r²SCAN gives a L12 PdFe₃(111) slab (4.3 Å film) a N(E) within ~0.2 eV of E_F of 0.973 states/eV per atom, an electron spin polarization in an energy window around E_F of -71.19 % and a maximum site-projected spin moment of 3.167 μ_B.

MACE-MPA-0 (machine-learned potential) gives Si substituting for Al in Sc2AlN3 (space group P-3m1) (1 in 4) a substitutional energy of 1.38 eV.

GGA-PBE predicts that a sheet of W2Mo2S5Se3 (space group Cm) (2 layers) (remark: doubtful) has an EA of 3.71 eV.

HSE06@PBE predicts that an ordered Sn₀.₅Si₀.₅O₂(010) slab (space group Cmmm, No. 65) (6.4 Å film) has a calculated energy gap of 3.32 eV.

Experimentally, MgGeP2 (sphalerite, F-43m) has a band gap of 2.0 eV. revPBE+D3(BJ) gives chalcopyrite MgGeP₂ a calculated energy gap of 1.65 eV.

As measured, BaZrS3 (Pnma) has a band gap of 1.78 eV (powder, diffuse reflectance). GGA-PBEsol predicts that perovskite BaZrS3 (space group Pnma) has a calculated E_g^dir of 0.912 eV.

HSE predicts that an ordered ZnS₀.₆Se₀.₄(112̄0) slab (space group R3m, No. 160) (7.6 Å film) has an EA of 2.96 eV.

GGA-PBE gives the (010) surface of Ti5Nb (space group Cm) (5.7 Å film) a surface formation energy of 1.91 J/m2.

GGA-PBEsol gives the (0001) surface of GaAlO3 (space group R-3) (8.8 Å film) an EA of 2.96 eV.

PET-OMat-S+D3(BJ) (machine-learned potential) gives a LiMgP(101̄0) slab (space group P6̄2m, No. 189) (11.3 Å film) a surface formation energy of 1.35 J/m2.

GGA-PBEsol predicts that a neutral Sr vacancy in cubic TiSrO₃ (space group Pm3̄m, No. 221) (35-atom cell) has a mean radial shift ⟨Δr⟩ of the defect's first neighbours (negative if inward) of 0.077 Å and a maximum host-atom displacement Δr_max of 0.091 Å.

Experimentally, TlS (I4/mcm) has a volume of 25.76 Å³/atom (diffraction). GGA-PBEsol gives tetragonal TlS (space group I4/mcm, No. 140) a volume of 25.3 Å3/atom.

GGA-PBE predicts that a neutral Si interstitial in Ge3Si7 (space group P1) (30-atom cell, Ge-rich) has a formation energy E_f of 3.66 eV.

GGA-PBE gives an In₂CTe(112̄0) slab (space group R3m, No. 160) (6.0 Å film) a mean nearest-neighbour distance of 2.360 Å, a height difference between the highest and lowest nuclei in the film of 4.808 Å and a smallest interatomic separation of 2.146 Å.

HSE06@PBE gives a GaLiS₂(101̄0) slab (space group P3̄m1, No. 164) (18.3 Å film) an EA of 4.63 eV.

PET-OMat-S (machine-learned potential) gives neutral Ar at an interstitial site in kesterite-type ZnCu₂GeTe₄ (under +0.8% of biaxial strain in the (001) plane, 40-atom cell, from the pure elements) a formation energy E_f of 3.13 eV.

MACE-MPA-0 (machine-learned potential) predicts that an ordered Mg₀.₈Zn₀.₂O(001) slab (space group Immm, No. 71) (14.8 Å film) has a surface formation energy of 1.98 J/m2.

GGA-PBE gives Al₅BaO₉ (space group P6₃/mmc, No. 194) an E_form of -2.87 eV atom⁻¹.

GGA-PBE gives Ge₃C (space group P6̄m2, No. 187) a lattice parameter a of 3.652 Å, a lattice parameter c of 12.51 Å, a theoretical density of 5.286 g/cm3, a mean nearest-neighbour distance of 2.134 Å and a smallest interatomic separation of 1.584 Å.

rev-vdW-DF2 predicts that a film, in (0001) orientation, of TiMgO₃ (about 9 Å thick, with Si for the outermost Ti) has a calculated E_g^dir of 3.393 eV.

GGA-PBEsol predicts that double perovskite TaScBa₂O₆ has a volume of 13.9 Å3/atom.

rev-vdW-DF2 gives SnPb₃O₄ (space group P4mm, No. 99) a lattice parameter a of 3.977 Å and a lattice parameter c of 10.04 Å.

GGA-PBEsol predicts that a neutral vanadium vacancy in VYO₄ (space group I4₁/amd, No. 141) (36-atom cell) has a total magnetic moment per cell of 1.001 μ_B and a maximum site-projected spin moment of 0.349 μ_B.

GGA-PBEsol gives a film, in (110) orientation, of PtFe (about 8 Å thick, with Co for the outermost Fe) a work function of 5.08 eV.